DFT results

At the rVV10 level, triclinic Hg₃GeO₄ in P1 shows a θD from elastic constants of 164.6 K.
In experiments on SrCuO2 (Cmcm), a = 3.574, b = 16.332, c = 3.911 Å (orthorhombic, zigzag Cu-O chains, powder X-ray diffraction, on the paper's own axes) and the density is 5.32 g/cm³ (single crystal, X-ray density). At the DFT-r2SCAN level, SrCuO2 in Cmcm shows a length of lattice vector a of 3.597 Å, a cell parameter along the b axis of 16.12 Å, a c-axis lattice parameter of 3.931 Å, a mass per unit volume of 5.336 g cm⁻³, a mean nearest-neighbour distance of 2.035 Å and a shortest O–neighbor distance in the first coordination shell of 1.884 Å.
According to PET-OMAD-S (machine-learned potential), rhombohedral Nb₄V in R-3m (remark: without LO-TO splitting) has a highest-frequency Γ mode without LO–TO splitting of 196 cm-1.
According to DFT-r2SCAN, orthorhombic Ba₄TeSeH₄ in Cmmm has an electron effective mass of 0.49 mₑ.
According to DFT-HSE06, BaPdCuGa in R3m (-1.5% biaxial strain in the (0001) plane) has a volume of 23.2 Å³/atom.
At the DFT-r2SCAN level, tetragonal Mg₂RbKAs₂ in P4mm shows an orientationally averaged effective hole mass (harmonic average) of 0.660 mₑ.
According to PET-OMAD-S (machine-learned potential), monoclinic Al₃Hf₆CN₂ in C2/m has a formation energy per atom of -1.01 eV/atom.
According to PET-OMat-S (machine-learned potential), PtCu4 in I4/m has a volume of 12.7 Å³/atom.
According to PET-OMAD-S (machine-learned potential), Mg2ZnCd3Se4Te2 in Cm has a volume of 28.6 Å³/atom.
At the PET-OMat-S (machine-learned potential) level, orthorhombic TaZr₂Si₆ in C222 shows a lowest zone-centre optic mode frequency (negative when imaginary) of 105.3 cm-1.
According to HSE12s, rhombohedral Ge₂MnSe₄ in R-3m (under 2 GPa) has a magnetization M of 0.57 μB/atom.
According to DFT-r2SCAN, hexagonal AlAgO₂ in P6₃/mmc (-1% biaxial strain parallel to (0001)) has a strain perpendicular to the (0001) plane of 0.265 %.
At the DFT-PBEsol level, beta-TeO₃ (-3% biaxial strain parallel to (0001)) (remark: doubtful: two programs disagree under PBEsol) shows a theoretical minimum direct band gap of 1.347 eV.
At the PET-MAD-S 1.6 (machine-learned potential) level, orthorhombic GaMg₂PN₄ in Pmn2₁ shows a volume of 11.0 Å³/atom.
According to r2SCAN+D3(BJ), monoclinic NbTiSe₄ in P2/m (+2% biaxial strain parallel to (001), zero out-of-plane strain) has a lowest zone-centre optic mode frequency (negative when imaginary) of 95.40 cm-1.
According to BLYP, monoclinic Y₄Te₃S₄ in C2/m has a theoretical minimum direct band gap of 1.503 eV.
When SnMnCu2S4 (I-42m) is measured, the band gap is 1.59 eV (stannite, direct). At the DFT-r2SCAN level, stannite SnMnCu₂S₄ in I-42m shows a theoretical energy gap of 0.17 eV.
At the DFT-PBEsol level, hexagonal TiTe in P-6m2 shows a formation energy per atom of -0.72 eV/atom.
At the DFT-PBEsol level, tetragonal SnLa₂CaO in P4/mmm shows a lowest zone-centre optic mode frequency (negative when imaginary) of 90.41 cm-1.
Measurements on AuCu3 (Pm-3m) find a volume of 13.08 Å³/atom (diffraction). At the DFT-HSE06 level, AuCu3 in P63/mmc shows a volume of 13.4 Å³/atom.
At the DFT-HSE06 level, monoclinic GaCu₂Sr in C2/m shows a mean density of states in a window of roughly ±0.2 eV centred on EF of 0.392 states/eV per atom and an average Fermi velocity of 7.452 10⁵ m/s.
At the SevenNet-l3i5 (machine-learned potential) level, tetragonal PdNbSi in I4mm shows a Hill shear modulus of 21.78 GPa, a Young's modulus E in the Hill approximation of 62.73 GPa, an elastic stiffness c11 of 185.9 GPa, an elastic stiffness c12 of 179.5 GPa, an elastic stiffness c13 of 159.6 GPa and an elastic stiffness c33 of 198.6 GPa.
According to r2SCAN+D3(BJ), LiMgH3 in R3c (+2.25% shear strain between [11-20] and [1-100]) has a lowest zone-centre optic mode frequency (negative when imaginary) of 209.9 cm-1, a mean clamped-ion dielectric constant of 3.630 and a direction-averaged n(0) of 1.905.
At the HISS level, cubic PtNi in Pm-3m (remark: without LO-TO splitting) shows a highest-frequency Γ mode without LO–TO splitting of 235 cm-1.
According to PBEsol+SOC, cubic GaCoGe in F-43m has a theoretical energy gap of 0.00 eV.
At the DFT (LDA) level, monoclinic Zn₂CdCs₂O₄ in C2/m (remark: doubtful: it includes the strain energy of another functional's geometry) shows a formation energy per atom of -1.50 eV/atom.
At the HISS+SOC level, GaTa₂C MAX phase (+1.2% biaxial strain parallel to (0001)) shows a mean density of states in a window of roughly ±0.2 eV centred on EF of 0.334 states/eV per atom, an E_strain of 4.368 meV per atom and a ⟨σ∥⟩ (tension positive) of 3.880 GPa.
According to DFT-r2SCAN, tetragonal PtRh in P4/mmm has a volume of 14.5 Å³/atom.
At the MACE-MPA-0 (machine-learned potential) level, trigonal Sn₂HfC₃ in P3m1 shows a formation energy per atom of 0.44 eV/atom.
At the evGW@r2SCAN level, K6Au4BrCl in I4/mmm shows a theoretical minimum direct band gap of 1.974 eV.
At the DFT-r2SCAN level, orthorhombic TiW₃C₄ in Pmm2 shows a formation energy per atom of -0.22 eV/atom.
According to r2SCANh, monoclinic Ga₂NiS₄ in C2/m has a magnetization M of 0.00 μB/atom.